Calculated properties

Fe2CrCSn (space group P4/mmm), +2% biaxial strain in the (001) plane by PBEsol → lattice constant a 3.911 Å, lattice constant c 3.838 Å, density 8.324 g/cm³, mean distance to the nearest neighbour 2.098 Å, shortest distance from Cr to its first shell of neighbours 1.919 Å, longest distance from Cr to its first shell of neighbours 1.919 Å
Mg4GaSn5 (space group No. 123), +2% uniaxial deformation along [110] by PET-OMAD-S (machine-learned potential) → energy relative to the unstrained cell 0.424 meV/atom, uniaxial stress, positive in tension 0.304 GPa
TiTa2Ge6 (space group No. 21), +2.4% uniaxial deformation along [001] by r²SCAN → density of states within about 0.2 eV of the Fermi level 0.262 states/eV per atom, uniaxial stress, positive in tension 8.067 GPa
Mn3N (space group No. 182), +0.8% (10-10) biaxial strain by SevenNet-l3i5 (machine-learned potential) → volume 10.7 Å³/atom
Mg2Zn2SSe3 (space group No. 113) by HSE06 → lattice constant a 5.736 Å, lattice constant c 11.53 Å, density 3.926 g/cm³, mean distance to the nearest neighbour 2.443 Å
InAl5As3Sb3 (space group No. 156) by MACE-MPA-0 (machine-learned potential) → shear modulus (Hill average) 25.73 GPa, Young's modulus (Hill average) 67.05 GPa, elastic constant C11 95.85 GPa, elastic constant C12 38.10 GPa, elastic constant C13 34.46 GPa, elastic constant C33 104.3 GPa
La3NbO7 (space group Pnma), +1.2% biaxial strain in the (100) plane by r²SCAN → lowest optical phonon at the zone centre (negative if imaginary) 45.18 cm⁻¹, mean electronic relative permittivity 4.554, long-wavelength refractive index (mean over directions) 2.134
LiCdInSe3 (space group No. 8) by HSE06 → volume 27.2 Å³/atom
BiNiO3 (space group R3c), +1% uniaxial strain along [0001] by HSE06 → theoretical band gap 0.00 eV [experiment: unstrained BiNiO3 (triclinic distorted perovskite, P-1): band gap = 1.1 eV (powder, soft X-ray emission and absorption)]
Zr3NbTa6Si8 (space group No. 1) by r²SCAN → volume 16.3 Å³/atom
ScInN2 (space group No. 156), -2.4% uniaxial deformation along [0001] by r²SCAN → lattice constant a 3.622 Å, lattice constant c 15.56 Å, density 5.292 g/cm³, mean distance to the nearest neighbour 2.123 Å, shortest distance from N to its first shell of neighbours 2.077 Å, longest distance from N to its first shell of neighbours 2.237 Å
CsZnP (space group No. 187), uniaxially strained by -2.4% along [1-100], zero transverse strain by PBEsol (remark: doubtful) → electron effective mass 0.34 m_e